Simulation summary

Calculations on MoReS4 (No. 187) with rev-vdW-DF2 yield a D(E) averaged from about 0.2 eV below to about 0.2 eV above E_F of 0.591 states/eV per atom, a spin polarization around the Fermi energy of 8.84 % and a maximum atom-resolved spin moment of 0.237 Bohr magnetons.

Calculations on InGaAl2Sb4 (No. 156) with PET-MAD-S 1.6 (machine-learned potential) yield a volume per atom of 31 Å3/atom.

Calculations on Rb2PdC2 (No. 164) with HSE06 hybrid DFT yield a computed lowest direct bandgap of 2.430 eV. Experimentally, Rb2PdC2 (P-3m1) has a smallest direct gap of 2.77 eV (powder, diffuse reflectance).

Calculations on CoZn (P-6m2) (+0.75% biaxial strain in the (0001) plane) with DFT (PBEsol) yield a cell parameter a of 2.577 Å, a lattice parameter c of 4.080 Å, a calculated density of 8.797 g/cm³, a ⟨d_NN⟩ of 2.525 Å, a shortest Co–neighbor distance in the first coordination shell of 2.525 Å and a distance from cobalt to the furthest atom in its first coordination sphere of 2.577 Å.

Calculations on Hg4SeSTe2 (P4/mmm) with r2SCAN meta-GGA yield a D(E) averaged from about 0.2 eV below to about 0.2 eV above E_F of 0.514 states/eV per atom.

With GW (G₀W₀@PBE), we obtain for BeSc2P2S (No. 187) a computed lowest direct bandgap of 1.976 eV.

With MACE-MPA-0+D3(BJ) (machine-learned potential), we obtain for GaP (No. 166) (under biaxial strain of +1% in the (11-20) plane, other dimensions fixed) a strain energy of 2.727 meV/atom and an average in-plane normal stress (+ tensile, − compressive) of 2.137 GPa.

Calculations on TaMnGe4 (No. 12) with PET-OMat-S (machine-learned potential) yield a volume per atom of 15 Å3/atom.

With PET-OMat-S+D3(BJ) (machine-learned potential), we obtain for LuCuSbI (No. 156) a C11 of 39.05 GPa, a C12 of 36.39 GPa, a C13 of 27.37 GPa, a C33 of 46.96 GPa and a C44 of -7.64 GPa.

Calculations on Cu2CdPbO4 (No. 99) with r2SCAN+rVV10 yield a magnetic moment per atom of 0.0 μB per atom.

Calculations on wurtzite InP with Vashishta (force field) yield a polycrystalline transverse sound velocity of 2.608 km/s and an elastic Debye temperature θ_D of 293.2 K. Experiment gives InP (F-43m) a transverse speed of sound of 3.1 km/s. Experiment gives InP (zincblende, F-43m) a Debye temperature of 321 K (300 K).

Calculations on a 2D sheet of GeSb2Se2Te2 (ε_biax = +3.6% in plane) with rev-vdW-DF2 yield a strain energy of 17.48 meV/atom and an average in-plane stress (tensile positive) of 3.494 N/m.

With r2SCAN meta-GGA, we obtain for Cd2HgS2Se (No. 8) a volume per atom of 27 Å3/atom.

With LAK, we obtain for a 2D sheet of Sb2Ge3O9 (uniaxially strained in-plane by +1%, normal to a shortest lattice vector) a CBM depth below vacuum of 1.8 eV.

With DFT-LDA, we obtain for Ca3Cu2O4Cl2 (I4/mmm) (+1% biaxial strain in the (001) plane) a volume per atom of 14 Å3/atom.

With SCAN, we obtain for V2O2Te (No. 109) a magnetic moment per atom of 0.7 μB per atom.